Calculated properties

## TaTi₂Mo₃ (#139)
PET-MAD-S 1.6 (machine-learned potential) results
remark: without LO-TO splitting
highest Γ-point phonon frequency: 270 cm⁻¹

## Li₃MgRh₄Zn₄ (#8)
r2SCAN+SOC results
E_f: -0.30 eV/atom

## UPt₂Si₂ (#129)
MACE-MPA-0 (machine-learned potential) results
mean atomic volume: 17.4 Å^3/atom
lab value: volume 17.07 Å³/atom (diffraction)

## Y₅C (#166), uniaxially strained by +2.4% along [1-100]
r2SCAN results
calculated E_g: 0.00 eV

## Ni₅BiIn₉ (#157)
PBEsol results
bulk modulus K: 84 GPa

## Hg₂BeSeTe₂ (#156)
PBEsol results
remark: doubtful: the cell is unstable against strain in DFT
bulk modulus K: 46 GPa

## ScGa₂AlN₄ (#25)
MVS results
calculated minimum vertical band gap: 3.554 eV

## C₆H₁₁Cl₃O₂ (#14), at 4 gigapascals
DD-RSH-CAM results
calculated minimum vertical band gap: 9.535 eV

## SrHfP2O8 (P-3)
HSE06+BSE results
binding energy of the lowest zero-momentum exciton: 1.041 eV
reflectance at 589 nm: 7.676 %
index of refraction at 589 nm: 1.766

## Mo₂Cu₃ (#129), in the Ta₂Cu₃ lattice
LDA results
DOS within ~0.2 eV of E_F: 0.672 states/eV per atom

## SrPb2SnTe3S (Pm)
PBEsol results
calculated E_g: 0.62 eV

## YSc₂GaN₄ (#47)
PET-OMat-S (machine-learned potential) results
remark: without LO-TO splitting
highest Γ-point phonon frequency: 597 cm⁻¹

## IrTl₂BiO₈ (#65)
TM results
net magnetic moment μ: 0.14 μB per atom

## SrTiIrAl (F-43m)
vdW-DF-cx results
minimum optical phonon frequency ω_min at the Γ point (imaginary modes negative): 123.0 cm⁻¹

## Au₇AgCuSn₃ (#44)
optB88-vdW results
remark: doubtful: it includes the strain energy of another functional's geometry
E_f: -0.03 eV/atom

## MgIn₂SiSe₆ (#148)
SevenNet-l3i5 (machine-learned potential) results
bulk modulus K: 46 GPa

## AmBr₃ (#176)
r2SCAN results
E_f: -1.95 eV/atom

## FrLiHgS₂ (#119), in the FrLiHgSe₂ lattice
PBEsol results
strong-absorption onset (α = 10 μm⁻¹): 2.132 eV
reflectance at 589 nm: 24.24 %
index of refraction at 589 nm: 2.865
optical constant k at λ = 589 nm: 0.435
index of refraction at 193 nm: 2.140
optical constant k at λ = 193 nm: 1.611

## Zr4Si4Te2SeS (Ama2)
r2SCAN results
remark: doubtful: it includes the strain energy of another functional's geometry
total-energy difference E − E(ordered I4mm): 4.976 meV/atom

## Mg₂Cd₃S₃Se₂ (#44)
HSE06 results
mean atomic volume: 25.7 Å^3/atom

## La₂Si₂O₇ (#12)
PBEsol results
calculated E_g: 4.58 eV

## CuAuSn (R-3m)
PET-OMat-S (machine-learned potential) results
E_f: -0.04 eV/atom

## K₂InH₅ (#123)
LDA results
E_f: -0.16 eV/atom

## BaNbP2O8 (P-3m1)
SevenNet-0 (machine-learned potential) results
remark: without LO-TO splitting
highest Γ-point phonon frequency: 1070 cm⁻¹

## RuCu₃Al₈ (#21)
MACE-MPA-0 (machine-learned potential) results
mean atomic volume: 15.1 Å^3/atom

## VFe₄AlSi₂ (#160)
PBEsol results
DOS within ~0.4 eV of E_F: 0.493 states/eV per atom

## K₂NiPbO₄ (#10), ferromagnetic
HSE06 results
calculated E_g: 2.28 eV

## Be₂STe (#26)
PBEsol results
mean atomic volume: 17.9 Å^3/atom

## LiIrSn2O6 (R3)
r2SCAN results
remark: doubtful: two programs disagree under PBEsol
unit-cell parameter c: 14.08 Å

## In7P5As2 (I-4m2)
r2SCAN results
electron effective mass: 0.05 m_0

## Ca₂LuSbO₆ (#12)
r2SCAN results
E_f: -2.97 eV/atom

## Co₃Cu₂Ni (#12)
SevenNet-0 (machine-learned potential) results
G_H: 55.49 GPa
Hill-averaged Young's modulus: 151.1 GPa
polycrystalline Poisson's ratio ν (Hill average): 0.361
polycrystalline longitudinal elastic wave velocity v_l: 5.360 km s⁻¹
aggregate shear-wave velocity V_S: 2.497 km s⁻¹
Debye temperature from elastic constants: 373.3 K